First-principles data

hexagonal CaTiCo10 in P6/mmm, no. 191 / rev-vdW-DF2 (remark: doubtful) / atomic volume 12.7 Å³ per atom
cubic Pb4TeSe3 in Pm-3m, no. 221, uniaxial ε_[111] = -3.6%, ε⊥ = 0 / PET-MAD-S 1.6 (machine-learned potential) (remark: without LO-TO splitting) / maximum zone-center phonon frequency (no LO-TO splitting) 98 1/cm
rock-salt HfN in Fm-3m, no. 225 / PBE+rVV10L / atomic volume 11.6 Å³ per atom; vs experiment: volume = 11.53 Å³/atom (diffraction)
tetragonal Mn2GaAlSn2 in P4mm, no. 99, ↑↓↑↓ spin stacking of (100) planes / DFT-PBE / atomic volume 18.4 Å³ per atom